Simulation summary

Q: What does N12 give for MoAu3Ni (C2/c, monoclinic)?
A: The density of states within about 0.2 eV of the Fermi energy is 0.911 states/eV per atom.

Task: estimate the DFT-HSE06 result for ZrW2C2 (Immm, orthorhombic).
Answer: density of states within about 0.2 eV of the Fermi energy 0.368 states/eV per atom

Task: estimate the DFT-PBEsol result for Mn2AlB2 MAB phase ((001) plane strained biaxially by +2.4%).
Answer: density of states within about 0.2 eV of the Fermi energy 0.568 states/eV per atom, DOS spin polarization near EF 13.45 %, largest on-site spin moment 0.467 μB, E_strain 16.59 meV per atom and average in-plane stress (tensile positive) 11.71 GPa
Measurements on unstrained Mn2AlB2 (Cmmm) find an ordered moment of 0.71 μB (for Mn, 1.6 K, neutron powder diffraction).

Task: estimate the r2SCAN+SOC result for InTiTe2 (P4/mmm, tetragonal).
Answer: density of states within about 0.2 eV of the Fermi energy 0.478 states/eV per atom, largest on-site spin moment 1.618 μB and magnitude of the largest atomic orbital magnetic moment 0.012 μB